1. magnesite (MgCO3) in R-3c, +3.6% uniaxial strain along [11-20], other dimensions held: PBE energy relative to the unstrained cell 7.956 meV/atom, uniaxial stress, positive in tension 7.561 GPa
2. CsCl-type RuSi in Pm-3m, +3% biaxial strain in the (110) plane, other dimensions held: PET-MAD-S 1.6 (machine-learned potential) lowest optical phonon at the zone centre (negative if imaginary) 156.7 cm⁻¹
3. GeZrSi$_2$O$_8$ in No. 82: HSE06@PBE calculated smallest direct gap 3.905 eV
4. FeRuBi$_2$O$_6$ in No. 146: MACE-MPA-0 (machine-learned potential) (remark: not the ground state; without LO-TO splitting) highest zone-center phonon frequency 394 cm-1
5. ordered SnSe$_{0.5}$Te$_{0.5}$ in No. 8, -1.5% uniaxial strain along [001]: PBEsol energy relative to the unstrained cell 1.192 meV/atom, uniaxial stress, positive in tension -0.671 GPa
6. ordered Sn$_{0.5}$Ge$_{0.5}$ in No. 119: PBE density of states within about 0.2 eV of the Fermi level 0.428 states/eV per atom, mean Fermi velocity 12.52 10⁵ m/s
7. oldhamite (calcium sulfide), +1.5% biaxial strain in the (001) plane, other dimensions held: r2SCAN (remark: doubtful) mean electron effective mass 0.44 m_e
8. ZnCd$_2$Te$_3$ in No. 119, -2% uniaxial strain along [001]: PET-OMAD-S+D3(BJ) (machine-learned potential) volume 30.8 Å³/atom
9. thallium lead iodide in No. 221, at 4 GPa: PBE hole mass (harmonic mean over directions) 0.061 m_e
10. Al4PSb3 in Pmm2, +1% biaxial strain in the (001) plane: r2SCAN mean electron effective mass 0.26 m_e
11. ordered Hf$_{0.5}$Zr$_{0.25}$Ti$_{0.25}$O$_2$ in No. 6, +1.5% biaxial strain in the (010) plane: PBEsol lattice constant a 5.403 Å, lattice constant b 3.358 Å, lattice constant c 7.685 Å, density 7.677 g/cm³, mean distance to the nearest neighbour 2.026 Å, shortest distance from Ti to its first shell of neighbours 1.941 Å
12. WSTe in No. 164: optB88-vdW calculated smallest direct gap 1.451 eV
13. O3-ScNaO$_2$, +3% biaxial strain in the (0001) plane: CHGNet 0.3.0 (machine-learned potential) volume 12.5 Å³/atom; vs measured: unstrained ScNaO2 (R-3m): volume = 11.77 Å³/atom (diffraction)
14. Al$_4$Co$_6$TaZr in No. 25: PET-OMat-S (machine-learned potential) bulk modulus 162 GPa
15. Si2VMo2N5 in R3m, +0.75% uniaxial strain along [0001]: PET-OMAD-S (machine-learned potential) volume 8.8 Å³/atom
16. sulfur in No. 51: PBE bulk modulus 17 GPa; vs measured: S (Fddd): bulk modulus = 7.8 GPa (298 K)
17. CuNiCo in No. 5, -4.5% biaxial strain in the (010) plane: PBEsol volume 10.2 Å³/atom
18. Nb$_2$LiO$_5$ in No. 65, +1.5% uniaxial strain along [010]: r2SCAN longest distance from Li to its first shell of neighbours 2.849 Å, mean transverse strain -0.209 %
19. Ir11Ni in P-6m2, +2.4% uniaxial strain along [1-100]: PBE mean transverse strain -0.611 %
20. defect chalcopyrite cadmium gallium telluride, +0.75% uniaxial strain along [001]: PBE calculated band gap 1.03 eV
21. PbMg$_4$SiO$_8$ in No. 216, +2% biaxial strain in the (111) plane: PBE mean electron effective mass 0.25 m_e
22. HfZr2SiO8 in C2/m, -3% uniaxial strain along [100]: PBEsol (remark: without LO-TO splitting) highest zone-center phonon frequency 816 cm-1
23. 6H-ZnS in P63mc: PBEsol calculated band gap 1.91 eV; vs measured: band gap = 3.84 eV (6H)
24. TiSnO$_4$ in No. 109, on the lattice of GeTiO4: PBE calculated band gap 2.03 eV
25. PtSn4 in Ccce: PBEsol lattice constant a 6.425 Å, lattice constant b 11.37 Å, lattice constant c 6.420 Å, density 9.492 g/cm³, mean distance to the nearest neighbour 2.787 Å, shortest distance from Sn to its first shell of neighbours 2.787 Å; vs measured: a = 6.404, b = 11.309, c = 6.365 Å (single crystal, 100 K, single-crystal X-ray diffraction, on the paper's own axes)
26. CSi$_3$ in No. 160, +2.4% biaxial strain in the (0001) plane, other dimensions held: optB86b-vdW calculated band gap 0.00 eV
27. alpha-magnesium sulfate: r2SCAN0 calculated band gap 8.93 eV
28. ordered Y$_3$Ga$_{0.5}$Al$_{0.5}$N$_4$ in No. 156: HSE06@PBE calculated band gap 2.14 eV
29. cobalt monosilicide in No. 62: r2SCAN (remark: doubtful: it includes the strain energy of another functional's geometry) formation energy -0.41 eV/atom; vs measured: CoSi (FeSi type, P213): formation enthalpy = -24 kcal/mol
30. ordered PbS$_{0.8}$Se$_{0.2}$ in No. 12, -1.5% biaxial strain in the (001) plane: LDA volume 25.1 Å³/atom
31. aluminum nitride in No. 187: PBEsol volume 8.8 Å³/atom; vs measured: AlN (P63mc): volume = 10.43 Å³/atom (diffraction)
32. ZnMn$_4$O$_8$ in No. 12, +2.4% biaxial strain in the (001) plane: PBE volume 11.7 Å³/atom